Calculated properties

compound & symmetry & case & functional & result & lab value \\
\hline
monoclinic Cu3BrI2 & Cc, monoclinic & - & DFT (PBE) & hole effective mass mh* harmonically averaged over directions 0.457 m0; E − E(Imm2 ordering) -0.137 meV/atom & - \\
Al3NPAs & P3m1 & - & DFT-LDA & average volume per atom 17.3 Å³/atom & - \\
NiCu2Li & P4/mmm & - & DFT (PBEsol) & formation energy per atom 0.01 eV atom⁻¹ & - \\
rhombohedral In5Cl9 & R-3c, rhombohedral & -1.2% biaxial strain in the (0001) plane & DFT (PBEsol) & strain energy Es 1.161 meV/atom; average in-plane normal stress (+ tensile, − compressive) -0.500 GPa & - \\
trigonal BaK2S2 & P-3m1, trigonal & - & PET-OMAD-S+D3(BJ) (machine-learned potential) & VRH shear modulus G 13.06 GPa; Young's modulus (Voigt–Reuss–Hill average) 34.40 GPa; elastic constant C11 50.41 GPa; elastic constant C12 22.85 GPa; elastic constant C13 25.58 GPa; elastic constant C33 36.07 GPa & - \\
orthorhombic ZrW2TiSi4 & Pmm2, orthorhombic & - & r2SCAN meta-GGA & average volume per atom 15.6 Å³/atom & - \\
rock-salt ZnS & Fm-3m & - & revPBE & average volume per atom 17.4 Å³/atom & ZnS (16-layer polytype, P63mc): volume = 19.78 Å³/atom (diffraction) \\
hexagonal WMoS2Se2 & P-6m2, hexagonal & +2% uniaxial strain along [1-100] & r2SCAN+rVV10 & strain energy Es 4.800 meV/atom; uniaxial stress (tension positive) 3.909 GPa & - \\